Simulation summary

monoclinic C₈H₈BrNO₂ (space group P2₁, monoclinic); DD-RSH-CAM; calculated minimum direct energy gap: 5.131 eV
2H-ScCuO₂, +1.2% [1-100]/[11-20] shear strain; DD-r2SCANH; calculated minimum direct energy gap: 4.051 eV [experiment: unstrained ScCuO2 (3-layer polytype, R-3m): optical gap = 3.88 eV (powder, UV-vis absorption spectra)]
Ti2W2CoPt3Si8 (space group C2/m), at 16 GPa; HSE; electronic DOS in a window of about ±0.4 eV centered on the Fermi energy: 0.331 states/eV per atom
rhombohedral FeCo₂Ni₂ (space group R3m, rhombohedral); mBEEF; calculated band gap: 0.0 eV
orthorhombic Ag₂GaBSe₄ (space group Aem2, orthorhombic); r²SCAN (remark: doubtful); hole eff. mass (directional harmonic avg.): 0.262 m0
spinel Ni₂GeO₄, +3% strain applied along the [110] axis; vdW-DF2; net magnetization: 0.6 μ_B/atom
orthorhombic Ca₂In₆SiGe (space group Amm2, orthorhombic); PET-OMat-S (machine-learned potential) (remark: without LO-TO splitting); top zone-centre optical mode: 286 cm-1
La4PdO7 (space group C2/m), +1% uniaxial strain along [001]; GGA-PBEsol; energy relative to the unstrained structure: 0.522 meV per atom; uniaxial stress (tension positive): 1.178 GPa
trigonal Sc₂Ge₂O₅ (space group P-3m1, trigonal); SG4 (remark: doubtful); hole eff. mass (directional harmonic avg.): 1.005 m0
tetragonal Mo₂RhCo (space group P4/mmm, tetragonal); MACE-MPA-0 (machine-learned potential); VRH shear modulus G: 126.9 GPa; isotropic Young's modulus in the Voigt–Reuss–Hill (VRH) scheme: 329.5 GPa; C11: 382.7 GPa; C12: 239.8 GPa; C13: 191.7 GPa; C33: 434.0 GPa
monoclinic AlVO₃ (space group C2/m, monoclinic), 120° spin spiral; GGA-PBEsol; mean nearest-neighbour (NN) spacing: 1.875 angstrom
rhombohedral Sn₄ZnTe₅ (space group R-3m, rhombohedral); OFR2 (remark: doubtful: it includes the strain energy of another functional's geometry); E_f: -0.2 eV/atom